Computed values

[r²SCAN] In2Ta2NbS6 in R32: quadrupole coupling size (Ta) = 564 MHz, highest NQR line (Ta) = 121 MHz, field gradient Vzz (Nb) = -3.30 ×10²¹ V/m², field gradient's asymmetry (Nb) = 0.00, quadrupole coupling size (Nb) = 25.5 MHz, highest NQR line (Nb) = 4.25 MHz
[r2SCAN+rVV10] Al2AmBr8 in P2/c: mean Bader basin volume (Al) = 5.3 Å³, mean Bader basin volume (Am) = 24.0 Å³, mean Bader basin volume (Br) = 38.8 Å³
[r2SCAN+rVV10] InAsTe3 in P21/m: quadrupole coupling size (As) = 23.5 MHz, highest NQR line (As) = 13.5 MHz
[HSE] MnGa2Br2Cl6 in C2/m: sizes of the largest moments within atomic spheres (Mn) = 4.51 μB
[r²SCAN] Na4CePu3S8 in R-3m: nearest neighbours (Pu–S) = 2.81 Å, nearest neighbours (Ce–S) = 2.84 Å, nearest neighbours (Na–S) = 2.94 Å
[r²SCAN] Zr3TiC2Sb2 in P3m1: absorption of a small sphere in water (400 to 700 nm) = 17 μm²/μm³, absorption of a small sphere in water (700 to 1350 nm) = 5.4 μm²/μm³
[r²SCAN] Ti5FeSb2 in I4/mcm: bulk modulus = 123 GPa
[r²SCAN] SrPd4SnP2 in P4/mmm: formation energy = -0.72 eV/atom
[r²SCAN] Cu2CdGeSe4 in Pmn21: mean electron effective mass = 0.07 m_e
[r²SCAN] GdNi2B2C in I4/mmm: net magnetic moment = 1.21 μB/atom; vs measured: saturation moment per atom 1.2 μB (single crystal, in a saturating field, 1.5 K, extraction magnetometry)
[r²SCAN] La2CoGa in P21/m: quadrupole coupling size (Ga) = 17.9 MHz, highest NQR line (Ga) = 9.50 MHz
[r²SCAN] Mn2AlC in R3m: electrons per atom (filled shells, Mn 3d) = 5.7, band centre from the Fermi level (filled shells, Mn 3d) = -2.74 eV, electrons per atom (filled shells, Al 3p) = 2.4, band centre from the Fermi level (filled shells, Al 3p) = -3.88 eV, electrons per atom (filled shells, C 2p) = 3.4, band centre from the Fermi level (filled shells, C 2p) = -5.29 eV